Computed values

Task: estimate the DFT (PBEsol) result for La3As2Bi [P-3m1].
Answer: D_calc 7.020 g/cm3, mean nearest-neighbor separation 3.094 Å, unit cell dimension a 4.400 Å, length of lattice vector c 10.94 Å and average of the 6 shortest interatomic distances from the La site 3.129 Å

Q: What does DFT (r2SCAN) give for intermetallic Hf2In [P63/mmc]?
A: The D_calc is 12.12 g/cm3, the mean nearest-neighbor separation is 2.920 Å, the unit cell dimension a is 4.991 Å, the length of lattice vector c is 5.994 Å and the mean bond length at the Hf site for 11-fold coordination is 3.152 Å.

Q: What does rVV10 give for ScHBrI [R3m]?
A: The D_calc is 4.798 g/cm3, the mean nearest-neighbor separation is 2.526 Å, the unit cell dimension a is 3.735 Å, the length of lattice vector c is 21.73 Å and the average of the 3 shortest interatomic distances from the Sc site is 2.157 Å.

Q: What does r2SCAN+D3(BJ) give for AsS2 [C2/m]?
A: The D_calc is 3.430 g/cm3, the mean nearest-neighbor separation is 2.180 Å, the unit cell dimension a is 14.19 Å, the b-axis lattice constant is 3.686 Å, the length of lattice vector c is 5.476 Å and the β (conventional cell) is 110.0 °.

Q: What does DFT (r2SCAN) give for SnSi3Ge4 [P-43m]?
A: The D_calc is 4.455 g/cm3, the mean nearest-neighbor separation is 2.446 Å, the unit cell dimension a is 5.687 Å, the mean bond length at the Si site for 4-fold coordination is 2.428 Å and the mean bond length at the Sn site for 4-fold coordination is 2.575 Å.

Task: estimate the DFT (r2SCAN) result for CdSn2Se2Te [P3m1].
Answer: D_calc 6.374 g/cm3, mean nearest-neighbor separation 2.961 Å, unit cell dimension a 4.288 Å, length of lattice vector c 10.40 Å and average of the 6 shortest interatomic distances from the Cd site 2.970 Å

Q: What does DFT (r2SCAN) give for Heusler Co2MnTi [Fm-3m] (remark: doubtful)?
A: The D_calc is 7.325 g/cm3, the mean nearest-neighbor separation is 2.533 Å, the unit cell dimension a is 5.849 Å and the average of the 8 shortest interatomic distances from the Ti site is 2.533 Å.

Q: What does hybrid DFT (HSE06) give for SnZn2GeO6 [R3]?
A: The D_calc is 6.527 g/cm3, the mean nearest-neighbor separation is 1.940 Å, the unit cell dimension a is 5.141 Å, the length of lattice vector c is 13.94 Å and the average of the 6 shortest interatomic distances from the Ge site is 1.912 Å.

Task: estimate the DFT (r2SCAN) result for Ca2CdS3 [Immm].
Answer: D_calc 3.395 g/cm3, mean nearest-neighbor separation 2.589 Å, unit cell dimension a 3.791 Å, b-axis lattice constant 4.826 Å, length of lattice vector c 15.44 Å and average of the 2 shortest interatomic distances from the S site 2.589 Å

Experimentally, CuAsSe (Pbcn) has a density of 5.5 g/cm³ (single crystal, measured density).
Q: What does DFT (r2SCAN) give for CuAsSe [Pnma]?
A: The D_calc is 5.617 g/cm3, the mean nearest-neighbor separation is 2.365 Å, the unit cell dimension a is 11.73 Å, the b-axis lattice constant is 3.940 Å, the length of lattice vector c is 5.563 Å and the average of the 4 shortest interatomic distances from the Se site is 2.402 Å.

Q: What does DFT (r2SCAN) give for intermetallic TiRhPtAl [I-4m2]?
A: The D_calc is 10.70 g/cm3, the mean nearest-neighbor separation is 2.692 Å, the unit cell dimension a is 4.016 Å, the length of lattice vector c is 7.173 Å and the average of the 12 shortest interatomic distances from the Rh site is 2.741 Å.

Q: What does DFT (PBEsol) give for MgSn3SSe3 [R3m]?
A: The D_calc is 5.539 g/cm3, the mean nearest-neighbor separation is 2.856 Å, the unit cell dimension a is 4.086 Å, the length of lattice vector c is 40.39 Å and the average of the 6 shortest interatomic distances from the Mg site is 2.748 Å.

Experimentally, unstrained InN (cubic, F-43m) has a density of 6.97 g/cm³ (X-ray).
Task: estimate the DFT (r2SCAN) result for InN (indium nitride) [F-43m] (-0.8% biaxial strain in the (001) plane).
Answer: D_calc 6.865 g/cm3, mean nearest-neighbor separation 2.163 Å, minimum first-shell coordination distance d_min of N 2.163 Å, maximum first-shell N–neighbour separation r_max 2.163 Å and lattice strain Δd/d_0 of the (001) planes 1.070 %

Task: estimate the hybrid DFT (HSE06) result for CdHgZn2Te4 [Cm].
Answer: D_calc 6.186 g/cm3, mean nearest-neighbor separation 2.706 Å, unit cell dimension a 14.87 Å, b-axis lattice constant 4.482 Å, length of lattice vector c 7.798 Å and β (conventional cell) 99.79 °

Task: estimate the DFT (r2SCAN) result for SbNO [I212121].
Answer: D_calc 4.222 g/cm3, mean nearest-neighbor separation 1.939 Å, unit cell dimension a 5.320 Å, b-axis lattice constant 5.840 Å, length of lattice vector c 7.686 Å and average of the 4 shortest interatomic distances from the Sb site 1.939 Å

Q: What does DFT (r2SCAN) give for Al2Na2OSe3 [C2]?
A: The D_calc is 3.326 g/cm3, the mean nearest-neighbor separation is 2.183 Å, the unit cell dimension a is 10.36 Å, the b-axis lattice constant is 6.388 Å, the length of lattice vector c is 6.086 Å and the β (conventional cell) is 119.0 °.

Task: estimate the DFT (r2SCAN) result for Al5GaN5Sb [R3].
Answer: D_calc 4.271 g/cm3, mean nearest-neighbor separation 1.978 Å, unit cell dimension a 5.756 Å, length of lattice vector c 16.11 Å and average of the 4 shortest interatomic distances from the Sb site 2.451 Å

Q: What does DFT (r2SCAN) give for intermetallic Mg4CuAl [I422]?
A: The D_calc is 2.693 g/cm3, the mean nearest-neighbor separation is 2.738 Å and the average of the 10 shortest interatomic distances from the Al site is 2.782 Å.

Task: estimate the DFT (r2SCAN) result for Be2CdZnS4 (beryllium cadmium zinc sulfide) [P3m1].
Answer: D_calc 3.690 g/cm3, mean nearest-neighbor separation 2.206 Å, unit cell dimension a 3.679 Å, length of lattice vector c 12.44 Å and average of the 4 shortest interatomic distances from the S site 2.289 Å

In the lab, Nb3B4 (Immm) shows a density of 7.3 g/cm³ and a = 3.137, b = 3.305, c = 14.82 Å (diffraction, on the paper's own axes).
Task: estimate the DFT (r2SCAN) result for Nb3B4 [Immm].
Answer: D_calc 7.304 g/cm3, mean nearest-neighbor separation 2.071 Å, unit cell dimension a 3.145 Å, b-axis lattice constant 3.303 Å, length of lattice vector c 14.09 Å and mean first-shell distance ⟨R⟩ for the Nb site 2.439 Å

Task: estimate the DFT (PBEsol) result for intermetallic Ru2Co2Ni [P2/m].
Answer: D_calc 10.62 g/cm3, mean nearest-neighbor separation 2.494 Å, unit cell dimension a 4.481 Å, b-axis lattice constant 2.582 Å, length of lattice vector c 10.35 Å and β (conventional cell) 98.39 °

Q: What does DFT (r2SCAN) give for intermetallic CuAgSn [R-3m]?
A: The D_calc is 8.330 g/cm3, the mean nearest-neighbor separation is 2.603 Å, the unit cell dimension a is 4.432 Å, the length of lattice vector c is 20.40 Å and the average of the 10 shortest interatomic distances from the Ag site is 2.880 Å.

Task: estimate the DFT (r2SCAN) result for Mg2GeZnO4 [Pmm2].
Answer: D_calc 4.664 g/cm3, mean nearest-neighbor separation 2.027 Å, unit cell dimension a 4.145 Å, b-axis lattice constant 6.589 Å, length of lattice vector c 3.267 Å and average of the 4 shortest interatomic distances from the Ge site 2.110 Å

Task: estimate the DFT (r2SCAN) result for intermetallic MoCu4 [I4/mmm].
Answer: D_calc 9.448 g/cm3, mean nearest-neighbor separation 2.532 Å, unit cell dimension a 2.564 Å, length of lattice vector c 18.73 Å and average of the 12 shortest interatomic distances from the Mo site 2.675 Å